First-principles data

| formula | symmetry | experiment | method | atomic volume [A^3/atom] |
|---|---|---|---|---|
| KNiAlF6 | P312 | - | r2SCAN+rVV10 | 14 |
| monoclinic CdHg$_2$O$_2$ | No. 12 | - | DFT (r2SCAN) | 17 |
| RbAgUS3 | Cmcm | volume 25.76 Å³/atom (153 K, diffraction) | DFT (r2SCAN) | 27 |
| orthorhombic CoI$_5$W | No. 67 | - | r2SCAN+U+rVV10 | 39 |
| tetragonal DyHO$_2$ | No. 113 | - | DFT (r2SCAN) | 10 |
| tetragonal LaOsSi$_3$ | No. 107 | - | DFT (PBE) | 18 |
| triclinic Fe$_2$H$_6$N$_2$O$_3$ | No. 2 | - | r2SCAN+rVV10 | 10 |
| monoclinic Cl$_5$HMo$_2$O | No. 6 | - | r2SCAN+rVV10 | 21 |
| HoB2C | Pbam, No. 55 | - | DFT (PBE) | 11 |
| tetragonal Fe$_2$Ge$_2$Mg | No. 139 | - | DFT (r2SCAN) | 15 |
| tetragonal AlLaPt | No. 109 | - | DFT (r2SCAN) | 24 |
| Ba4P2O | Cmce | - | r2SCAN+rVV10 | 31 |